Simulation summary

h-ScN by M06-2X → theoretical smallest direct gap 5.147 eV [expt.: ScN (rock-salt, Fm-3m): smallest direct gap 2.1 eV]
GeS2 (Fdd2) by HSE → theoretical smallest direct gap 3.707 eV
HfSn2S4Se2 (Cm, monoclinic) by MS0 → theoretical smallest direct gap 1.204 eV
GaB2P3 (P3m1, trigonal), (0001)-plane biaxial strain: +1.6% by GGA-PBEsol (remark: doubtful: the gap is so narrow that the bands may be crossed or inverted) → theoretical smallest direct gap 1.087 eV
pyrite-type SiN2, uniaxial strain ε = -1% along [111] by r²SCAN+D3(BJ) → theoretical smallest direct gap 6.403 eV
CaAl2S4 (I422, tetragonal) by HSE → theoretical smallest direct gap 4.827 eV [expt.: CaAl2S4 (Fddd): band gap 4.83 eV (single crystal, 13 K, optical absorption)]
AgAlO2 (Pna2_1, orthorhombic), uniaxial strain ε = +3% along [001] by GW (G0W0@PBEsol) → theoretical smallest direct gap 2.412 eV
HgInPTe (R3m, rhombohedral), +3% biaxial strain in (10-10), no Poisson relaxation by r²SCAN (remark: doubtful: the gap is so narrow that the bands may be crossed or inverted) → theoretical smallest direct gap 0.054 eV
Al6P2AsSb3 (P3m1, trigonal), same cell size and shape as Ga6P2AsSb3 by HISS+SOC → theoretical smallest direct gap 1.229 eV
MgZnSSe (P6_3mc, hexagonal), external pressure of 2 GPa by DD-r²SCANH → theoretical smallest direct gap 3.827 eV
CaTl2SnSe4 (I-42m, tetragonal) by r²SCAN+rVV10 → theoretical smallest direct gap 1.075 eV
Ba5Sb2OTe (P4/mmm) by r²SCAN → theoretical smallest direct gap 0.881 eV